Calculated properties

Compound	Space group	Functional	Formation enthalpy [eV per atom]	observed
Cs2RbYI6	Fm-3m, cubic	r²SCAN	-1.7	-
LiCu2TaTe4	I-42m	r2SCAN+rVV10	-0.4	-
SrCa2SbN	P4/mmm	r²SCAN	-1.2	-
FeScF6	Fm-3m, cubic	r²SCAN	-3.4	-
Na2(N3)(OCN)	R3m	r²SCAN	-0.6	-
BaV2P2	I4/mmm	GGA-PBEsol	-0.9	-
AgCaO2	C2/m	r²SCAN	-1.7	-
BaZn2In2N4	C2/m	r²SCAN	-0.2	-
BiTeBrO2(TeO3)	Cm	r2SCAN+rVV10	-1.1	-
LiCdCrF6	P-31c, trigonal	r2SCAN+U	-2.9	-
Ag2CuO4	P4/m, tetragonal	r²SCAN	-0.2	-
Cs2HgSn	Cmcm, orthorhombic	r²SCAN	-0.3	-
Co2O(PO4)	I4_1/amd, tetragonal	r2SCAN+U	-1.8	-
HgPdCl4	P-42_1m, tetragonal	r2SCAN+rVV10	-0.7	-
NbNiAl	Cmcm	r²SCAN	-0.5	-
demicheleite-(Cl) (BiSCl)	Pnma	r2SCAN+D4	-0.8	formation enthalpy -0.7169 eV/atom (powder, 298 K, decomposition pressure measurements)
CuVBr4	P-42c	r²SCAN	-0.9	-
EuOs2P2	I4/mmm, tetragonal	r²SCAN	-0.8	-
rubidium hexafluorobismuthate	P312, trigonal	HSE	-2.3	-
Cs2Ta4O11	Imm2	r²SCAN	-2.9	-
Cr3V2S6Cl2	P-3m1, trigonal	r²SCAN	-1.2	-
Cs3NbO2(O2)2	P2	r²SCAN	-1.9	-
EuPdSi	I41md	r²SCAN	-0.8	-
Na4PdSe2S	Immm, orthorhombic	optB86b-vdW	-0.9	-
NbVCo4	F-43m, cubic	LDA	-0.2	-
Cs3K2NaSb2	P2/m, monoclinic	GGA-PBE	-0.4	-
CeIr2B2	Fddd, orthorhombic	r²SCAN	-0.8	-
Li15Sb2As3	Cmcm, orthorhombic	r2SCANh	-0.8	-
ZnTiS2Cl2	P-3m1, trigonal	HSEsol	-1.4	-
LiZnInP2	P-4m2, tetragonal	r²SCAN	-0.5	-
FeAl2CrO6	Pc, monoclinic	r2SCAN+U	-2.7	-
GeH2As2O8·H2O	P1	r2SCAN+rVV10	-1.3	-